First-principles data

Calculations on CdGaAlSe₃Te (P1) with DFT-PBEsol yield a lowest optical phonon at the zone centre (negative if imaginary) of 56.74 cm⁻¹, a mean electronic relative permittivity of 7.651 and a long-wavelength refractive index (mean over directions) of 2.766.
Calculations on 2H-molybdenum ditelluride (P6₃/mmc) (external pressure of 1 GPa) with r2SCAN+rVV10 yield a lowest optical phonon at the zone centre (negative if imaginary) of 27.25 cm⁻¹, a mean lattice thermal conductivity at 300 K of 18.77 W/(m K), a lattice thermal conductivity across the c axis at 300 K of 26.27 W/(m K), a lattice thermal conductivity along the c axis at 300 K of 3.778 W/(m K) and a mean lattice thermal conductivity at 300 K with a single isotope of each element of 20.18 W/(m K). In experiments on MoTe2 (P63/mmc) at ambient pressure, the thermal conductivity is 19 W/(m K) (single crystal, in the basal plane, 300 K, beam-offset TDTR) and the thermal conductivity is 2.5 W/(m K) (single crystal, along c, 300 K, TDTR).
Calculations on 1T-niobium diselenide (external pressure of 2 GPa) with r2SCAN+D3(BJ) yield a lowest optical phonon at the zone centre (negative if imaginary) of 156.9 cm⁻¹.
Calculations on In₂Al₂N₃As (Pm) with DFT-r2SCAN yield a lowest optical phonon at the zone centre (negative if imaginary) of 62.49 cm⁻¹.
With DFT-HSE06, we obtain for InAl₃Ga₃P₄Sb₃ (Cm) (+3% (001) biaxial strain) a lowest optical phonon at the zone centre (negative if imaginary) of 46.87 cm⁻¹.
With DFT-HSE06, we obtain for ScAsSe3 (P21/m) a lowest optical phonon at the zone centre (negative if imaginary) of 30.76 cm⁻¹.
Calculations on ordered In₀.₇₅Al₀.₂₅P (R3m) (applied [11-20]–[0001] shear of +1.5%) with DFT-r2SCAN yield a lowest optical phonon at the zone centre (negative if imaginary) of 46.71 cm⁻¹.
Calculations on BaCaAuSb (F-43m) with DFT-PBEsol yield a lowest optical phonon at the zone centre (negative if imaginary) of 43.28 cm⁻¹ and a birefringence (extraordinary less ordinary index) of 0.000.
Calculations on ZrNi₂Si₂ (I4/mmm) (external pressure of 10 GPa) with DFT-r2SCAN yield a lowest optical phonon at the zone centre (negative if imaginary) of 188.7 cm⁻¹.
With DFT-PBEsol, we obtain for AgZnVO₄ (I-4) (+0.8% (100) biaxial strain) a lowest optical phonon at the zone centre (negative if imaginary) of 56.95 cm⁻¹.
Calculations on Ta3NbTe8 (R-3m) with r2SCAN+D3(BJ) yield a lowest optical phonon at the zone centre (negative if imaginary) of 67.75 cm⁻¹.
Calculations on ordered AlP₀.₈Sb₀.₂ (Imm2) with GFN1-xTB (tight binding) yield a lowest optical phonon at the zone centre (negative if imaginary) of 39.83 cm⁻¹.
With MACE-MPA-0 (machine-learned potential), we obtain for TiRh₂In (Fm-3m) (fixed MgRh₂In cell) a lowest optical phonon at the zone centre (negative if imaginary) of 139.1 cm⁻¹.
Calculations on SrPtSn2Si (I4mm) with PET-OMat-S (machine-learned potential) yield a lowest optical phonon at the zone centre (negative if imaginary) of 74.54 cm⁻¹.
Calculations on Ti3Ge4Si2 (C222) with DFT-PBEsol yield a lowest optical phonon at the zone centre (negative if imaginary) of 111.7 cm⁻¹, an electron-phonon coupling constant λ of 0.335 and an electrons' mean free path at 300 K of 8.024 nm.
Calculations on strontium orthosilicate (Sr₂SiO₄) (I4/mmm) with vdW-DF3-opt2 yield a lowest optical phonon at the zone centre (negative if imaginary) of 147.3 cm⁻¹.